Computed values

Formula & Space group & System & experimental value & Functional & Remark & Result \\
\hline
triclinic Te$_{2}$O$_{3}$F$_{2}$ & P-1, No. 2 & under biaxial strain of +2% in the (001) plane & - & rVV10 & - & average volume per atom 15.0 Å³ per atom \\
ScZrRuPt & F-43m & -1% biaxial strain in the (001) plane & - & BLYP & - & DOS within ~0.2 eV of E$_{F}$ 0.762 states/eV per atom; mean magnitude of the group velocity on the Fermi surface 4.300 10⁵ m/s; strain energy per atom -0.610 meV per atom; ⟨σ$_{∥}$⟩ (tension positive) 0.001 GPa \\
AgHg2InS4 & I-42m & - & - & PBEsol & - & modulus of rigidity (Hill average) 15.90 GPa; E$_{Hill}$ 43.94 GPa; C$_{11}$ 73.56 GPa; C$_{12}$ 56.16 GPa; C$_{13}$ 55.87 GPa; C$_{33}$ 72.83 GPa \\
RbMgRhH6 & F-43m & - & - & TPSSh & - & calculated minimum direct band gap 4.131 eV \\
Cd4ZnS5 & R3m & - & - & r2SCAN & without LO-TO splitting & highest optical phonon frequency at Γ 326 cm⁻¹ \\
cubic ordered Ca$_{0.25}$Ba$_{0.75}$ & Fm-3m, No. 225 & - & - & r2SCAN & - & C$_{44}$ 10.36 GPa; Poisson's ratio (Hill) 0.240; polycrystalline P-wave velocity 2.344 km s⁻¹; aggregate shear-wave velocity V$_{S}$ 1.371 km s⁻¹; Debye characteristic temperature from elastic data 116.4 K \\
trigonal Sn$_{3}$S$_{5}$Te & P31m, No. 157 & - & - & rVV10 & - & B$_{0}$ 34 GPa \\
trigonal Si$_{5}$C & P3m1, No. 156 & under biaxial strain of -0.8% in the (0001) plane & - & HSE06 & without LO-TO splitting & highest optical phonon frequency at Γ 758 cm⁻¹ \\
Ti$_{2}$CGe MAX phase & - & under biaxial strain of +1% in the (10-10) plane & unstrained Ti2CGe (P63/mmc): band gap 0 eV (a metal, no gap) & HSE03 & - & calculated VBM–CBM gap 0.00 eV \\
trigonal AuSnBi & P3m1, No. 156 & - & - & LDA & - & ΔE$_{f}$ -0.10 eV atom⁻¹ \\
tetragonal Al$_{2}$AsBi & I-42d, No. 122 & - & - & r2SCAN & - & mass density 5.174 g/cc; mean nearest-neighbour distance 2.546 Å; a-axis length 6.023 Å; c-axis length 11.95 Å; average Al-site bond length (4 nearest neighbors) 2.607 Å \\
rhombohedral Hg$_{4}$SSe$_{2}$Te & R3m, No. 160 & - & - & r2SCAN0 & - & calculated VBM–CBM gap 0.00 eV \\
trigonal NbMoSe$_{3}$Te & P3m1, No. 156 & under biaxial strain of -1% in the (0001) plane & - & HSE06+D3(BJ) & - & average volume per atom 20.1 Å³ per atom \\
tetragonal CaIr$_{2}$SiGe & I4mm, No. 107 & under biaxial strain of +1% in the (100) plane & - & PET-OMat-S (machine-learned potential) & - & strain energy per atom 2.400 meV per atom; ⟨σ$_{∥}$⟩ (tension positive) 2.167 GPa \\
InGa4Sb5 & R3m & - & - & HSE12s & - & calculated minimum direct band gap 0.490 eV \\
hexagonal Ti$_{4}$GaSn & P-6m2, No. 187 & under biaxial strain of -4.5% in the (11-20) plane & - & HSE06 & - & calculated VBM–CBM gap 0.00 eV \\
trigonal BaLaAg$_{2}$Sn$_{2}$ & P-3m1, No. 164 & - & - & MACE-MPA-0 (machine-learned potential) & - & B$_{0}$ 37 GPa \\
trigonal Zn$_{6}$S$_{5}$Te & P3m1, No. 156 & - & - & PET-OMat-S (machine-learned potential) & - & modulus of rigidity (Hill average) 29.33 GPa; E$_{Hill}$ 75.47 GPa; C$_{11}$ 95.93 GPa; C$_{12}$ 39.44 GPa; C$_{13}$ 34.06 GPa; C$_{33}$ 126.2 GPa \\
rhombohedral SbInS$_{3}$ & R3c, No. 161 & - & - & MACE-MPA-0 (machine-learned potential) & without LO-TO splitting & highest optical phonon frequency at Γ 292 cm⁻¹ \\
rhombohedral CuGaSn$_{2}$O$_{6}$ & R3, No. 146 & - & - & PBEsol & - & C$_{33}$ 202.6 GPa; C$_{44}$ 42.92 GPa; Poisson's ratio (Hill) 0.334; polycrystalline P-wave velocity 5.865 km s⁻¹; aggregate shear-wave velocity V$_{S}$ 2.926 km s⁻¹; Debye characteristic temperature from elastic data 435.0 K \\
rhombohedral RbKBaSrI$_{6}$ & R3, No. 146 & - & - & PBEsol & - & calculated VBM–CBM gap 4.03 eV \\
monoclinic ordered GeS$_{1.25}$Se$_{0.75}$ & Pm, No. 6 & keeping the Pt$_{4}$S$_{5}$Se$_{3}$ lattice & - & LDA & - & calculated VBM–CBM gap 0.00 eV \\
monoclinic La$_{3}$Tl$_{3}$S$_{3}$TeSe$_{2}$ & Cm, No. 8 & - & - & r2SCAN & - & ε$_{∞}$ (isotropic average) 6.835; zero-frequency electronic refractive index (directional average) 2.614 \\
cubic VWCr$_{2}$ & Fm-3m, No. 225 & - & - & PBEsol & - & B$_{0}$ 273 GPa \\
rhombohedral Mn$_{3}$ZnS$_{2}$Te$_{2}$ & R3m, No. 160 & - & - & N12 & not the ground state & DOS within ~0.2 eV of E$_{F}$ 0.440 states/eV per atom; spin polarisation in the vicinity of the Fermi level -55.20 %; maximum local spin moment 4.297 Bohr magnetons \\
SrTa2S5O & Cm & +1% uniaxial strain along [001] & - & r2SCAN & - & strain energy per atom 0.276 meV per atom; uniaxial stress (+ tensile, − compressive) 0.401 GPa \\
rhombohedral BaLaTe$_{2}$ & R-3m, No. 166 & - & - & SevenNet-0 (machine-learned potential) & - & B$_{0}$ 37 GPa \\
orthorhombic CoB & Cmcm, No. 63 & +1.12% shear deformation between [010] and [100] & - & r2SCAN & without LO-TO splitting & highest optical phonon frequency at Γ 711 cm⁻¹ \\
tetragonal NbRuNiAl & I-4m2, No. 119 & 6 GPa & - & r2SCAN & - & average volume per atom 13.6 Å³ per atom \\
cubic Ba$_{2}$NiSeO$_{6}$ & Fm-3m, No. 225 & - & - & PBEsol+DMFT & not the ground state & max. long-lived d moment (PM state) 1.805 Bohr magnetons; largest instantaneous d-shell magnetic moment 1.863 Bohr magnetons \\
2H-CuAlO2 & P63/mmc & -1.2% biaxial strain in the (11-20) plane & - & PBEsol & - & strain energy per atom 4.440 meV per atom; ⟨σ$_{∥}$⟩ (tension positive) -6.097 GPa \\
cubic V$_{3}$Hg & Pm-3n, No. 223 & - & - & HISS & - & magnetization M 1.50 μB/atom \\